Calculated properties

formula; symmetry; case; functional; remark; result; expt.
Pr2O3; P-3m1; -; MACE-MPA-0 (machine-learned potential); -; formation energy -3.5 eV per atom; formation enthalpy = -436.3 kcal/mol, or -3.784 eV/atom (La2O3 type, 298 K)
CuMnAs; Pmm2; +1% biaxial strain in the (001) plane; DFT (r2SCAN); -; "DOS within ~0.2 eV of EF 0.428 states/eV per atom; DOS spin polarization near EF -10.19 %; maximum site-projected spin moment 3.688 Bohr magnetons"; CuMnAs (Pnma): ordered moment = 4.3 μB (for Mn, give or take 0.2, at 6 K, by neutron diffraction, on a single crystal of Cu₀.₉₈Mn₀.₉₆As)
cubic Er6Ni16Al7; Fm-3m; -; DFT (PBE); -; lattice constant a 11.95 Å; -
CuPt-type In0.5Al0.5P; -; 1 GPa; HSE06@PBE; -; calculated band gap 2.0 eV; In0.5Al0.5P (zincblende random alloy, F-43m): smallest direct gap = 2.6 eV (film, low-temperature optical absorption)
trigonal MgGeN2 (magnesium germanium nitride); P3m1; -; mBJ; -; effective mass of electrons 0.22 m_0; -
tetragonal ordered In0.5Sc0.5N; P-4m2; -; hybrid DFT (HSE06); -; calculated band gap 2.4 eV; -
cubic BaSrFeBiO6; F-43m; under uniaxial strain of +1% in the [110] direction, other dimensions fixed; DFT (PBEsol); not the ground state; "mean nearest-neighbor separation 2.089 Å; d_min(Sr–first shell) 2.774 Å; longest Sr bond length in the first coordination shell 3.039 Å"; -
tetragonal NiCd4; I4/mmm; -; PET-OMat-S (machine-learned potential); -; lowest zone-centre optic mode frequency (negative when imaginary) 44.67 cm-1; -
1T-hafnium diselenide; P-3m1; -; PET-OMAD-S+D3(BJ) (machine-learned potential); -; B0 43 GPa; -
tetragonal Hf2MoTiO8; P-4m2; -; DFT (PBE); -; "DOS within ~0.4 eV of EF 0.179 states/eV per atom; DOS spin polarization near EF 43.67 %; maximum site-projected spin moment 1.584 Bohr magnetons"; -
Mg5In3; P3m1; on the lattice of Cd5In3; DFT (PBEsol); -; DOS within ~0.2 eV of EF 0.435 states/eV per atom; -
tetragonal ZnSiSb2; P4/mmm; -; DFT-LDA; doubtful; average Fermi velocity 10.37 10⁵ m/s; -